SnNb2Te4 (P21/c, monoclinic) | HSE06 | computed band gap of the monolayer 0.58 eV
lithium cuprate (Li2CuO2) (Immm, orthorhombic), (101) face, terminated by Li over O, from the bulk band edges | HSE06 | electron affinity χ 2.32 eV
rhodium trifluoride (RhF3) (R-3c, rhombohedral), (01-12) face, terminated by half a layer of F over F and Rh, from the bulk band edges | HSE06 | ionization potential 9.63 eV
gallium phosphide (GaP), interstitial Br diffusion, q=-1 | r²SCAN (remark: The lowest form's or the saddle's largest moves, in the smaller cell and then in HSE06, add up to over 0.8 Å, so HSE06's value is less sure) | 3D migration barrier 1.14 eV
indium phosphide (InP), interstitial vanadium diffusion, q=+3, unpaired electrons: 2 | HSE06 (remark: The program warned of excitonic_instability at the lowest form or on the highest hop, so an electronic state may not be the lowest) | 3D migration barrier 1.27 eV
YPS (Pnma, orthorhombic), Br-on-S substitution (BrS), on the 4c site with fractional coordinates (0.49, 0.25, 0.69) | DD-RSH-CAM | (1+/0) donor level above the valence band 0.85 eV | (1+/0) donor level below the conduction band 0.01 eV
K2Na3SiP3 (100) (Pnma, orthorhombic), terminated by K over Na, from the bulk band edges | HSE06 | ionization potential 2.79 eV
CdZnTe2 (Cm), Li on Zn's site, site 2a at 0.49 0 0.49, in the growth that favours it most | r2SCAN+rVV10 with HSE06 band edges | formation energy at the VBM for charge state +1 1.29 eV | formation energy at the VBM for charge state 0 0.81 eV | formation energy at the VBM for charge state -1 0.85 eV
SrAl2Se4 (Cccm, orthorhombic), Li-on-Sr substitution (LiSr), in the growth environment that most promotes this defect | r2SCAN+rVV10 with HSE06 band edges (remark: further charges may be stable) | formation energy (E_F = E_g/2) 0.01 eV
weberite-type La3TaO7 (Cmcm), (110) surface, ending in half a plane of O over 3 O, from the bulk band edges | HSE06 | ionization potential 7.07 eV
Bi2O2(SO4) (C2/c, monoclinic), (110) face, terminated by O (out of 5 O) over O (out of OS), S (out of OS), 4 O (out of 5 O) and Bi, from the bulk band edges | HSE06 | electron affinity χ 4.26 eV
NaCl-type calcium telluride (110), terminated by CaTe over CaTe, from the bulk band edges | r2SCAN+rVV10 | electron affinity χ 2.95 eV [expt.: CaTe (Fm-3m): electron affinity = 3.53 eV (temperature dependence of conductivity and thermionic emission)]